First-principles data

With r2SCAN, we obtain for W3NbO8 in P2/m, No. 10 a V/N of 11.2 A^3/atom.
As measured, CaTiO3 (Pnma) has a volume of 11.18 Å³/atom (diffraction). With PBE, we obtain for cubic CaTiO3 a V/N of 11.7 A^3/atom.
Experimentally, PdMg (Pm-3m) has a volume of 15.19 Å³/atom (diffraction). Calculations on PdMg in R-3m, No. 166 with r2SCAN yield a V/N of 16.4 A^3/atom.
Calculations on Be4Se3S in P-43m, No. 215 with PET-OMat-S+D3(BJ) (machine-learned potential) yield a V/N of 16.0 A^3/atom.
Experimentally, MgGeO3 (R-3) at ambient pressure has a volume of 9.67 Å³/atom (diffraction). Calculations on ilmenite-type MgGeO3 in R-3, No. 148 (at 3 GPa) with rigid-ion Morse (force field) yield a V/N of 9.8 A^3/atom.
Calculations on Ir2GeSi in P21/m with PET-OMat-S (machine-learned potential) yield a V/N of 15.3 A^3/atom.
With PET-OMat-S (machine-learned potential), we obtain for MnFe2Co4Ni5 in Pmmm, No. 47 a V/N of 11.1 A^3/atom.
Calculations on Cu5Al3 in P-6m2, No. 187 with SevenNet-l3i5 (machine-learned potential) yield a V/N of 13.7 A^3/atom.
Calculations on LaYGa2O6 in P4/mmm, No. 123 with SevenNet-l3i5 (machine-learned potential) yield a V/N of 11.6 A^3/atom.
With PBEsol, we obtain for MnCo in Amm2, No. 38 a V/N of 10.1 A^3/atom.
With PBE, we obtain for Mg3N2O8 in P21/c (+1% uniaxial strain along [001]) a V/N of 11.0 A^3/atom.
Calculations on Sr2ZrTiO6 in P4/mbm, No. 127 with rigid-ion Morse (force field) yield a V/N of 13.1 A^3/atom.
Calculations on VNbCN in R3m (-1.6% biaxial strain in the (0001) plane) with PBE yield a V/N of 9.9 A^3/atom.
Calculations on LiAgClBr in P4/mmm, No. 123 (+1.2% biaxial strain in the (100) plane) with MACE-MPA-0 (machine-learned potential) yield a V/N of 22.5 A^3/atom.
With MACE-MPA-0 (machine-learned potential), we obtain for Li2HfN2 in P-3m1, No. 164 a V/N of 10.0 A^3/atom.
With PBEsol, we obtain for Hf2GeSiO8 in I-4 a V/N of 10.0 A^3/atom.
Experiment gives LaPd3B (Pm-3m) at ambient pressure a volume of 15.13 Å³/atom (diffraction). Calculations on LaPd3B in Pm-3m, No. 221 (at 4 GPa) with r2SCAN yield a V/N of 16.5 A^3/atom.
As measured, Li (Fm-3m) has a volume of 21.35 Å³/atom (diffraction). Calculations on Li in Fm-3m with PBE yield a V/N of 20.2 A^3/atom.
As measured, unstrained NbPO5 (P4/n) has a volume of 11.97 Å³/atom (diffraction). Calculations on high-temperature tetragonal NbPO5 (-3% biaxial strain in the (001) plane) with PET-OMat-S (machine-learned potential) yield a V/N of 12.6 A^3/atom.
Calculations on chalcopyrite MgSiN2 in I-42d, No. 122 with vdW-DF-cx yield a V/N of 10.9 A^3/atom.
Calculations on L12 LaTl3 with PBE+D3 yield a V/N of 28.1 A^3/atom.
Calculations on PbHg2SnO5 in P3m1, No. 156 with revPBE+D3(BJ) yield a V/N of 15.9 A^3/atom.
With PBE, we obtain for AgCd2CCl in Imma (Cm order) a V/N of 19.0 A^3/atom.
Calculations on ZrSi5N8 in I-4, No. 82 with GFN1-xTB (tight binding) yield a V/N of 11.0 A^3/atom.